According to PBEsol, At₂CsFr [P4/mmm] (-1.6% equibiaxial strain in (001)) (remark: without LO-TO splitting) has a highest optical phonon frequency at Γ of 58 cm⁻¹.
According to HSE06, AsCu₃Se₄ [P4̄3m] (at 0.5 GPa) (remark: without LO-TO splitting) has a highest optical phonon frequency at Γ of 251 cm⁻¹.
At the r²SCAN level, Be₃S₅Zn₂ [R3m] (remark: without LO-TO splitting) shows a highest optical phonon frequency at Γ of 636 cm⁻¹.
According to r²SCAN, HfO₄Sn [Cmmm] (at 5 GPa) (remark: without LO-TO splitting) has a highest optical phonon frequency at Γ of 812 cm⁻¹.
According to MACE-MPA-0 (machine-learned potential), GeO₈Sc₄ [C2/m] (remark: without LO-TO splitting) has a highest optical phonon frequency at Γ of 666 cm⁻¹.
According to r²SCAN, cubic titanium trialuminide (remark: without LO-TO splitting) has a highest optical phonon frequency at Γ of 360 cm⁻¹.
At the rVV10 level, AtBiS [P2₁/m] (uniaxially strained by +3% along [100]) (remark: without LO-TO splitting) shows a highest optical phonon frequency at Γ of 233 cm⁻¹.
At the MACE-MPA-0 (machine-learned potential) level, AlCaNiSi₂ [I4̄m2] (remark: without LO-TO splitting) shows a highest optical phonon frequency at Γ of 401 cm⁻¹.
According to Tersoff (force field), hexagonal-diamond germanium [P6₃/mmc] (-1.2% equibiaxial strain in (112̄0)) (remark: without LO-TO splitting) has a highest optical phonon frequency at Γ of 341 cm⁻¹. Experiment gives unstrained Ge (4-layer polytype, P63/mmc) a highest zone-centre phonon of 299 cm⁻¹ (powder, Raman).
At the HSE06 level, CuSr [Cmcm] (remark: without LO-TO splitting) shows a highest optical phonon frequency at Γ of 143 cm⁻¹.
At the PBEsol level, Mg₃BN₃ (magnesium boron nitride) [P4/mmm] (uniaxially strained by +2% along [001]) (remark: without LO-TO splitting) shows a highest optical phonon frequency at Γ of 1727 cm⁻¹.
According to PBEsol, Ag₂In₂Se₃Te [C2] (remark: without LO-TO splitting) has a highest optical phonon frequency at Γ of 200 cm⁻¹.
According to MACE-MPA-0 (machine-learned potential), Ti2WNbRu4 [P4/mmm] (remark: without LO-TO splitting) has a highest optical phonon frequency at Γ of 257 cm⁻¹.
At the PET-OMAD-S (machine-learned potential) level, AsNbRu [F4̄3m] (remark: without LO-TO splitting) shows a highest optical phonon frequency at Γ of 231 cm⁻¹.
According to GFN1-xTB (tight binding), CuPt₈ [I4/mmm] (remark: without LO-TO splitting) has a highest optical phonon frequency at Γ of 142 cm⁻¹.
According to PBEsol, Hg₂MgTe₆Zn₃ [P3m1] (uniaxially strained by -2.4% along [0001]) (remark: without LO-TO splitting) has a highest optical phonon frequency at Γ of 278 cm⁻¹.
According to r²SCAN, Al5P2As3 [C2] (remark: without LO-TO splitting) has a highest optical phonon frequency at Γ of 423 cm⁻¹.
At the r²SCAN level, CaH₄Mg₃P₄ [P2] (remark: doubtful: it relaxed to a cell whose proportions differ from the given one's by over 8%; without LO-TO splitting) shows a highest optical phonon frequency at Γ of 2340 cm⁻¹.
At the r2SCAN+D3(BJ) level, HfLa₂MgO₆ [R3̄] (remark: without LO-TO splitting) shows a highest optical phonon frequency at Γ of 727 cm⁻¹.
According to PBEsol, PbHg4S4Se [R3m] (on the lattice of CdHg4S4Se) (remark: without LO-TO splitting) has a highest optical phonon frequency at Γ of 276 cm⁻¹.
At the PBEsol level, AlC₂Hf₄P [P6̄m2] (in the Hf₄InPC₂ lattice) (remark: without LO-TO splitting) shows a highest optical phonon frequency at Γ of 557 cm⁻¹.
According to PET-MAD-S 1.6 (machine-learned potential), BaSrCu2S2F2 [P4mm] (remark: without LO-TO splitting) has a highest optical phonon frequency at Γ of 312 cm⁻¹.
At the rVV10 level, Hf₂Se₆Sn [P3̄m1] (remark: without LO-TO splitting) shows a highest optical phonon frequency at Γ of 244 cm⁻¹.
According to PBEsol, CrGe₂ [P6₂22] (remark: without LO-TO splitting) has a highest optical phonon frequency at Γ of 289 cm⁻¹.
According to r²SCAN, IrRhTaZn [I4̄m2] (uniaxially strained by +0.75% along [001]) (remark: without LO-TO splitting) has a highest optical phonon frequency at Γ of 203 cm⁻¹.
According to PET-OMat-S (machine-learned potential), Co₈Mo [I4/mmm] (remark: without LO-TO splitting) has a highest optical phonon frequency at Γ of 259 cm⁻¹.
At the HSE06 level, MoN₃Ta₂ [R32] (remark: without LO-TO splitting) shows a highest optical phonon frequency at Γ of 598 cm⁻¹.
At the HSE06 level, Cd₃HgS₂Se₂ [R3m] (+2% equibiaxial strain in (101̄0)) (remark: without LO-TO splitting) shows a highest optical phonon frequency at Γ of 280 cm⁻¹.
According to PBEsol, Ba2CdTe2F2 [P-4m2] (on the lattice of Ba2ZnTe2F2) (remark: without LO-TO splitting) has a highest optical phonon frequency at Γ of 266 cm⁻¹.
At the PET-OMAD-S (machine-learned potential) level, B₄HfTa [P6/mmm] (remark: without LO-TO splitting) shows a highest optical phonon frequency at Γ of 768 cm⁻¹.
According to r²SCAN, NaH3N3C3O3Cl [R3m] (-0.75% biaxial strain in the (0001) plane) (remark: without LO-TO splitting) has a highest optical phonon frequency at Γ of 3291 cm⁻¹.
According to r2SCAN+D3(BJ), LiBiOSe [P4/nmm] (-2.25% biaxial strain in the (001) plane) (remark: without LO-TO splitting) has a highest optical phonon frequency at Γ of 504 cm⁻¹.